DFT results

[DFT-r2SCAN] ordered Si0.5Ge0.25Sn0.25 (P-4m2, No. 115), ε_biax = -0.5% in the (110) plane: V/N = 24.0 Å^3/atom
[DFT-PBE] WMoGeSi3 (Amm2, No. 38), ε = -2.25% along [010], all other strain components zero: average nearest-neighbor distance = 2.597 Å, shortest bond length from Ge to its first coordination sphere = 2.611 Å, longest Ge–neighbour distance in the first coordination sphere = 2.674 Å
[DFT-PBE] CdO, ultrathin sheet: average nearest-neighbor distance = 2.243 Å, z_max − z_min of the atomic positions = 0.227 Å, lattice parameter along the a axis = 4.479 Å, ⟨d_NN⟩ (Cd site, 4-fold coordination) = 2.243 Å
[DFT-PBE] Ba2ZrTiO6 (Pmm2, No. 25), ε_biax = -2.25% in the (001) plane (remark: doubtful): hole effective mass (harmonic mean over directions) = 1.380 m_0
[DFT (LDA)] Li6MgCl8 (Fm-3m): hole effective mass (harmonic mean over directions) = 1.092 m_0, arithmetic mean of the Voigt and Reuss shear moduli = 23.67 GPa, Hill Young's modulus E_H = 58.39 GPa, elastic modulus C11 = 66.81 GPa, elastic modulus C12 = 21.36 GPa
[PBE+D3(BJ)] 3C-SiC, -1.5% uniaxial deformation along [001] (remark: doubtful: the result may have an error that comes from the set-up or the analysis): electron effective mass = 0.30 m_0 [observed: unstrained SiC (zincblende, F-43m): electron mass 0.31 m_e]
[MACE-MPA-0+D3(BJ) (machine-learned potential)] InGa5As6 (P3m1, No. 156), -3% uniaxial deformation along [0001]: lowest zone-center optical phonon frequency (negative if imaginary) = 31.05 cm-1
[DFT-PBEsol] Lu4IrAuAg2 (R-3m, No. 166), -2.4% uniaxial deformation along [0001]: electronic density of states near the Fermi level (within about 0.2 eV) = 0.558 states/eV per atom, strain energy = 5.331 meV per atom, σ (uniaxial, tension positive) = -3.610 GPa
[SevenNet-0 (machine-learned potential)] MgH4As2O8 (P-1, No. 2): lowest zone-center optical phonon frequency (negative if imaginary) = -432.4 cm-1
[DFT (LDA)] Cu5AuSn2 (Amm2, No. 38), biaxially strained by +1% in the (010) plane, cell otherwise fixed: calculated energy band gap = 0.00 eV
[r²SCAN+D3(BJ)] paraelectric SbSI (Pnma), -1.2% uniaxial strain along [010]: calculated energy band gap = 1.90 eV [observed: unstrained SbSI (paraelectric orthorhombic Pnma): band gap 1.89 eV (single crystal, 300 K, optical absorption spectroscopy)]
[vdW-DF-C09] HfV2O6 (C222), -3% biaxial strain in the (100) plane, other dimensions held: net magnetization = 0.22 Bohr magnetons per atom